Compound	Space group	System	Functional	Remark	Result	experiment
WCrO6	P4/nmm	-	PBEsol	-	average volume per atom 14 A^3/atom	-
Cd2Ga2O5	P-3m1, no. 164	at 2 gigapascals	rev-vdW-DF2	-	theoretical bandgap 0.7 eV	-
Hf2ZrTiO8	Cmmm	-1.2% biaxial strain in the (010) plane	PBEsol	-	length of lattice vector a 6.656 Å; unit cell dimension b 6.774 Å; lattice parameter c 6.228 Å; density ρ 7.382 g/cm^3; avg. NN distance rNN 2.003 Å; minimum distance from Zr to its nearest neighbors 2.074 Å	-
VSi3C4	P3m1, no. 156	-	PBEsol	-	density ρ 3.571 g/cm^3; avg. NN distance rNN 1.894 Å; length of lattice vector a 3.087 Å; lattice parameter c 10.32 Å; average nearest-neighbor distance at the 4-coordinate V site 1.954 Å	-
HgTaO3	Pm-3m, no. 221	-	PBE	-	average volume per atom 13 A^3/atom	-
Pd6GeSi2	P-6	+2% uniaxial strain along [0001], other dimensions held	PBE+SOC	doubtful: the k-mesh, or the interpolation on it, may be too coarse	average DOS within approximately ±0.2 eV of the Fermi level 0.223 states/eV per atom	-
KTlSnF6	P3m1, no. 156	-	AM05	doubtful	hole effective mass (harmonic mean over directions) 2.931 m_e	-
t-Te	-	under biaxial strain of +0.8% in the (0001) plane	r²SCAN+D3(BJ)	-	strain energy 0.289 meV atom⁻¹; avg. in-plane stress (+ = tension) 0.194 GPa	-
GaAl4PAs4	R3m	-2% biaxial strain in the (0001) plane	PBEsol	-	theoretical bandgap 1.0 eV	-
MgH4O2Cl2	C2/m, no. 12	shear strain of +3.38% between the [001] and [010] directions	GW (G0W0@PBE)	-	theoretical minimum direct energy gap 8.447 eV	-
ordered PbS0.5Te0.5	R-3m, no. 166	-	LDA	-	average volume per atom 28 A^3/atom	-
K3NaFeCl6	R-3m, no. 166	-	PBEsol	-	largest atomic spin magnetic moment 3.477 μB	-
Ru5Rh3	Im-3m	-	SevenNet-l3i5 (machine-learned potential)	-	average volume per atom 14 A^3/atom	-
In2AlPAs2	I-4m2, no. 119	-	LDA	-	min. optical phonon freq. at Γ (imag. as negative) 59.64 cm-1	-
LiNi6P4	P-6m2, no. 187	-	SevenNet-0 (machine-learned potential)	-	C44 32.14 GPa; Poisson's ratio (Hill) 0.404; longitudinal sound velocity vl (polycrystalline) 5.992 km/s; transverse sound velocity vt of the polycrystalline aggregate 2.404 km/s; Debye temperature from elastic constants 355.8 K	-
half-Heusler MgCuSb	-	under biaxial strain of -0.75% in the (001) plane	PET-MAD-S 1.6 (machine-learned potential)	-	min. optical phonon freq. at Γ (imag. as negative) 165.3 cm-1	-
Hf6S10TeSe	-	sheet, +3% biaxial strain in its plane	PW91	-	theoretical bandgap 1.1 eV	-
ordered KCl0.75Br0.25	R-3m, no. 166	under biaxial strain of +1% in the (0001) plane	PBE+D3	-	hole effective mass (harmonic mean over directions) 2.436 m_e; strain energy 0.487 meV atom⁻¹; avg. in-plane stress (+ = tension) 0.234 GPa	-
MoNi	R-3m	on the lattice of MoCu	PBEsol	-	avg. NN distance rNN 2.641 Å; average nearest-neighbor distance at the 12-coordinate Ni site 2.682 Å	-
ordered Ge0.5Si0.5C	Amm2, no. 38	-	GFN1-xTB (tight binding)	doubtful: it relaxed to a cell whose proportions differ from the given one's by over 8%	average volume per atom 18 A^3/atom	-
Mg2AuAgZn2	P-6m2, no. 187	-	SevenNet-l3i5 (machine-learned potential)	without LO-TO splitting	top zone-centre optical mode 256 cm-1	-
ordered Ge1.5Si1.5N4	R3, no. 146	under biaxial strain of +0.5% in the (0001) plane	PBE	-	strain energy 0.789 meV atom⁻¹; avg. in-plane stress (+ = tension) 2.449 GPa	-
Sr2SbNbTe6	P-3m1, no. 164	-	vdW-DF-cx	doubtful: it includes the strain energy of another functional's geometry	E_form -0.6 eV/atom	-
Pb2BiVO6	P4/mmm, no. 123	-	r²SCAN+rVV10	not the ground state	magnetic moment per atom 0.1 Bohr magnetons per atom	-
MgY6Ag	P-6m2	-	PBE+SOC	-	average DOS within approximately ±0.2 eV of the Fermi level 1.449 states/eV per atom	-
Al3P2As	I-4m2, no. 119	-	vdW-DF2	-	transverse sound velocity vt of the polycrystalline aggregate 4.133 km/s; Debye temperature from elastic constants 478.4 K	-
Ga4SbAs3	P-43m	on the lattice of In4SbAs3	GFN1-xTB (tight binding)	-	min. optical phonon freq. at Γ (imag. as negative) 63.16 cm-1	-
Cd2MgS3	P3m1, no. 156	-	PBEsol	-	electron effective mass 0.16 m_e	-
wurtzite BeTe	P63mc	-2.25% biaxial strain in the (0001) plane	PBEsol	-	out-of-plane strain ε⊥ for the (0001) orientation 0.782 %	-
ErAgSn	F-43m, no. 216	-	WC	-	magnetic moment per atom 0.9 Bohr magnetons per atom	-
oP10-FeB4	-	-	revTPSS	-	average DOS within approximately ±0.2 eV of the Fermi level 0.316 states/eV per atom	-
layered LiCrO2	-	-	PBEsol	not the ground state	largest atomic spin magnetic moment 2.805 μB	ordered moment = 2.68 μB (for Cr, neutron diffraction)